First-principles data

AgZr<sub>2</sub> (I4/mmm), on the lattice of CuZr2 | PBE | average nearest-neighbour interatomic distance: 2.913 angstrom | ⟨d<sub>NN</sub>⟩ (Ag site, 12-fold coordination): 3.018 angstrom
CsInS<sub>2</sub> (I4/mcm) | WC | electron effective mass m*: 0.29 m_e
TiW (Cmmm), -2% biaxial strain in the (001) plane | PBEsol | softest optical mode frequency at q = 0 (negative if unstable): 153.0 cm⁻¹
Sc2MoN2O2 (P-6m2) | PET-OMat-S (machine-learned potential) | V/N: 12.4 Å3/atom
TaMoO<sub>4</sub> (P-6m2) | PBE (remark: doubtful: it includes the strain energy of another functional's geometry) | ΔE<sub>f</sub>: -2.08 eV/atom
YLuSi<sub>2</sub>O<sub>7</sub> (C2), +2.25% uniaxial strain along [010], other dimensions held | PBE | strain energy: 4.052 meV/atom | stress along the uniaxial loading direction (positive for tension): 4.393 GPa
Al<sub>2</sub>Te<sub>3</sub> (R-3c) | LDA (remark: doubtful: the gap is so narrow that the bands may be crossed or inverted) | computed band gap: 0.12 eV; vs experiment: Al2Te3 (hexagonal, P63mc): band gap = 2.3 eV
CsRbI<sub>8</sub> (Pc) | PET-MAD-S 1.6 (machine-learned potential) | ΔE<sub>f</sub>: -0.95 eV/atom
B20 RuSi | PBE | ΔE<sub>f</sub>: -0.61 eV/atom; vs experiment: RuSi (phase not stated): formation enthalpy = -67 kJ/mol (298 K)
2H-WSe2 (P63/mmc), -3.6% biaxial strain in the (0001) plane | PET-OMat-S+D3(BJ) (machine-learned potential) | V/N: 19.0 Å3/atom; vs experiment: unstrained WSe2 (P63/mmc): volume = 20.15 Å³/atom (diffraction)
TaBiI (P3m1) | PBE+D3(BJ) | V/N: 26.5 Å3/atom
AlTaO<sub>4</sub> (C2/m) | PBEsol | ε<sub>s</sub>: 11.3
LaY<sub>2</sub>LuO<sub>6</sub> (Pm) | MACE-MPA-0+D3(BJ) (machine-learned potential) | bulk elastic modulus: 136 GPa
trigonal Zn3SSeTe (P3m1, No. 156), +1.5% equibiaxial strain in (0001) | GW (G0W0@PBE) | computed band gap: 0.88 eV
CdSnSeTe (Pmm2), on the lattice of CdZnSeTe | LDA | softest optical mode frequency at q = 0 (negative if unstable): -76.50 cm⁻¹
Sr5Ni2Cr3O14 (C2/m) | r2SCAN | net magnetic moment μ: 0.17 μ_B/atom
CrCoNi<sub>2</sub>B<sub>4</sub> (Pm), +1.5% biaxial strain in the (001) plane | PBEsol | V/N: 8.0 Å3/atom
fcc Ti | EAM (force field) | G<sub>VRH</sub>: 34.01 GPa | Young's modulus (Voigt–Reuss–Hill average): 91.50 GPa | single-crystal elastic constant C11: 119.8 GPa | single-crystal elastic constant C12: 87.78 GPa | single-crystal elastic constant C44: 55.96 GPa; vs experiment: Ti (hcp, P63/mmc): Young's modulus = 110 GPa; Ti (α hcp, P63/mmc): shear modulus = 43 GPa
wurtzite CdS | r2SCAN | single-crystal elastic constant C33: 92.64 GPa | single-crystal elastic constant C44: 14.78 GPa | Poisson's ratio ν<sub>H</sub> in the Hill approximation: 0.372 | polycrystalline longitudinal sound velocity: 4.200 km/s | v<sub>t</sub> (polycrystal): 1.895 km/s | Debye temperature derived from elastic moduli: 216.1 K; vs experiment: C33 = 93.8 GPa (wurtzite, 300 K), C44 = 15 GPa, Poisson's ratio = 0.38, longitudinal speed of sound = 4500 m/s (hexagonal, point group 6mm, single crystal, extensional mode), transverse speed of sound = 1.8 km/s (hexagonal, class 6mm, piezoelectrically stiffened shear mode v4D), Debye temperature = 219 K (wurtzite, 0 K)
PbF2 (P41212) | PBEsol | electron effective mass m*: 0.72 m_e
KNaCl2 (P-3m1), +0.75% biaxial strain in the (0001) plane | rev-vdW-DF2 | hole effective mass (harmonic mean over directions): 1.423 m_e | strain energy: 0.395 meV/atom | average in-plane stress (tensile positive): 0.316 GPa
Ca<sub>2</sub>BiNbO<sub>6</sub> (Pmm2) | rVV10 (remark: doubtful) | hole effective mass (harmonic mean over directions): 1.224 m_e
Y<sub>2</sub>InN<sub>3</sub> (C2/m) | SCAN | computed band gap: 2.02 eV
Ni<sub>4</sub>TiSiO<sub>8</sub> (F-43m), +1.6% uniaxial strain along [001], other dimensions held | PBEsol | average nearest-neighbour interatomic distance: 1.829 angstrom | min. O–1NN distance: 1.679 angstrom | longest O–X distance (X = first-shell neighbor): 2.021 angstrom
FeB<sub>4</sub> (Pnnm), at 7.5 GPa | PBEsol | cell length a: 4.431 angstrom | unit cell dimension b: 5.249 angstrom | length of lattice vector c: 2.964 angstrom | calculated density: 4.774 g/cm3 | average nearest-neighbour interatomic distance: 1.750 angstrom | min. Fe–1NN distance: 1.980 angstrom; vs experiment: FeB4 (orthorhombic Pnnm): a = 4.579, b = 5.298, c = 2.999 Å (single crystal X-ray diffraction, on the paper's own axes)
AgCuPdSb (F-43m) | r2SCAN | softest optical mode frequency at q = 0 (negative if unstable): 95.16 cm⁻¹
Li3AgCl3Br (I4mm), +1% uniaxial strain along [110] | PBE (remark: without LO-TO splitting) | highest phonon wavenumber at q = 0 (without LO–TO splitting): 284 cm⁻¹
CaZrO3 (Cm) | MACE-MPA-0 (machine-learned potential) (remark: without LO-TO splitting) | highest phonon wavenumber at q = 0 (without LO–TO splitting): 697 cm⁻¹
Sc<sub>2</sub>Se<sub>2</sub>Te, nanosheet | PBE (remark: doubtful) | IP: 5.36 eV
B5P4Sb (Imm2) | PET-MAD-S 1.6 (machine-learned potential) | Debye temperature derived from elastic moduli: 836.4 K
CuPt-ordered Ga<sub>2</sub>PAs | HSE06 | computed direct band gap: 1.930 eV; vs experiment: GaP0.5As0.5 (alloy, F-43m): smallest direct gap = 2.04 eV (polycrystal, 1e+17 carriers per cm³, 300 K, electroreflectance)
LaIr<sub>3</sub> (R-3m), at 12 GPa | LDA | V/N: 17.1 Å3/atom